Calculated properties

BiLi₃(0001) (P6₃/mmc), 8.5 Å thick layer | PBE+D3(BJ) (remark: doubtful: it includes the strain energy of another functional's geometry) | E_surf: 0.58 J/m2
AlSb (F-43m) | PBE | Voigt–Reuss–Hill shear modulus: 29.16 GPa | VRH Young's modulus: 73.24 GPa | elastic stiffness constant C11: 77.42 GPa | elastic stiffness constant C12: 36.27 GPa | elastic stiffness constant C44: 36.84 GPa [measured: shear modulus = 31.9 GPa, Young's modulus = 79.4 GPa (zincblende, isotropic polycrystal average), C11 = 87.7 GPa (cubic), C12 = 44.27 GPa (single crystal, 300 K), C44 = 41.6 GPa (300 K)]
ordered Hf₀.₅Zr₀.₅SiS (P4mm), substitutional Sn impurity at the Zr site, 1 out of 4 | PBEsol | computed HOMO-LUMO energy gap ΔEHL: 0.000 eV | computed maximum gap around the Fermi energy: 0.243 eV
MoB₄ (Immm) | r²SCAN | heat of formation: -0.17 eV/atom
MgHg3S4 (P3m1) | PBEsol | heat of formation: -0.50 eV/atom
Al₂BaSi₂(010) (Pnma), 4.3 Å thick layer | revPBE | ionization potential: 3.16 eV
δ-TiH₂(110) (Fm-3m), 4.6 Å thick layer | r²SCAN | WF: 3.25 eV
ordered In₀.₂Ga₀.₈P₀.₆As₀.₄(11-20) (R3m), 6.0 Å thick layer | PBE | EA: 4.70 eV